Computed values

compound, space group, case, experimental value, theory, result
SrAlGaB2O7, No. 146, -1.5% equibiaxial strain in (0001), -, r²SCAN, theoretical band-gap energy 4.96 eV
ilmenite-type ZnTiO3, R-3, +2.4% biaxial strain in the (0001) plane, -, r²SCAN, mean atomic volume 10.6 Å³ per atom
Mg3Zn3S2Te4, No. 8, -, -, r²SCAN, conduction-band effective mass 0.20 m0
Ba2CoO3, No. 71, -, -, r²SCAN, unit-cell edge length a 3.866 Å; cell parameter along the b axis 4.019 Å; c lattice constant 12.99 Å; crystal density 6.280 g/cm^3; average nearest-neighbor distance 2.171 Å; mean interatomic distance between cobalt and its 4 nearest neighbouring atoms 1.945 Å
LaNiMnGe2, No. 22, -, -, HSE06, net magnetic moment μ 0.89 μB/atom
PdSe2, No. 14, +1% equibiaxial strain in (001), -, rVV10, lowest zone-center optical phonon frequency (negative if imaginary) 61.02 1/cm
LiHfPtIn, No. 216, -, -, HSE06, theoretical Eg^dir 2.294 eV
SrPt3Si2, No. 191, -, -, rSCAN, theoretical band-gap energy 0.00 eV
Co4Al3Ge, No. 47, -, -, HSEsol, net magnetic moment μ 0.31 μB/atom
WAl, No. 187, -, -, PBEsol, theoretical band-gap energy 0.00 eV
CsLuInF7, Amm2, -, -, PBEsol, incompressibility 72 GPa
half-Heusler VCoGe, -, -, -, LDA, incompressibility 210 GPa
kesterite Cu2MnGeS4, -, -, "Cu2MnGeS4 (Pmn21): ordered moment 4.3 μB (for Mn, neutron diffraction)", HSE06, harmonic average of the effective mass of holes over crystal directions 0.631 m0; maximum atom-resolved spin moment 4.432 μB
In2Ga5Sb4As3, No. 8, -, -, PET-OMAD-S (machine-learned potential), Debye temperature ΘD from the average sound velocity 240.1 K
LuSeCl, No. 216, -, -, rSCAN, conduction-band effective mass 0.49 m0
Hf3TaN4, No. 25, -, -, r²SCAN, mean atomic volume 11.3 Å³ per atom